First-principles data

[GGA-PBEsol] CaSnMoO6 [P312]: heat of formation = -2.19 eV per atom
[GGA-PBEsol] NaNiTe2 [C2/c] (remark: without LO-TO splitting): highest-frequency Γ mode without LO–TO splitting = 234 cm^-1
[PW91+SOC] LiAg [R-3m]: N(E) within ~0.2 eV of E_F = 0.332 states/eV per atom, ⟨v_F⟩ = 10.12 10⁵ m/s
[PET-OMAD-S (machine-learned potential)] cubic germanium selenide: G_VRH = 32.50 GPa, Young's modulus E in the Hill approximation = 84.51 GPa, c11 = 170.5 GPa, c12 = 20.53 GPa, c44 = 17.10 GPa
[GGA-PBEsol] rock-salt lithium chloride [Fm-3m], +1.5% (110) biaxial strain (remark: doubtful): orientationally averaged effective hole mass (harmonic average) = 1.107 mₑ
[GW (G0W0 from PBEsol)] Cs2MgH2F2 [I4/mmm], +3% strain applied along the [001] axis: theoretical bandgap = 6.12 eV
[GGA-PBE] HNiS2 [Cmcm]: N(E) within ~0.2 eV of E_F = 0.300 states/eV per atom
[PET-OMat-S (machine-learned potential)] Mn3SnN [R-3m], +1.5% (0001) biaxial strain (remark: doubtful): total energy per atom referenced to zero strain = 1.815 meV/atom, average in-plane stress (σ_xx + σ_yy)/2 (tensile > 0) = 1.495 GPa
[GGA-PBE] NaTmO2 [I41/amd], +1.5% (001) biaxial strain: unit-cell edge length a = 4.654 Å, length of lattice vector c = 10.14 Å, ρ_calc = 6.772 g cm⁻³, mean nearest-neighbour (NN) spacing = 2.289 Å, smallest first-neighbour distance of thulium = 2.272 Å, longest Tm bond length in the first coordination shell = 2.342 Å
[PET-OMat-S (machine-learned potential)] MnCoNi2 [Pmm2], -1.5% (001) biaxial strain: total energy per atom referenced to zero strain = 3.075 meV/atom, average in-plane stress (σ_xx + σ_yy)/2 (tensile > 0) = -3.112 GPa
[HSE06@PBE] MgSiN2 [R3m], +3% biaxial strain in the (0001) plane, other dimensions held: theoretical minimum vertical band gap = 2.427 eV; vs expt.: MgSiN2 (Pna21): smallest direct gap 6.35 eV (film, optical transmittance)
[GGA-PBE] TaMo2Cu2Al6 [Cm], +1.6% biaxial strain in the (001) plane, other dimensions held: mean nearest-neighbour (NN) spacing = 2.639 Å, smallest first-neighbour distance of molybdenum = 2.632 Å, longest Mo bond length in the first coordination shell = 3.003 Å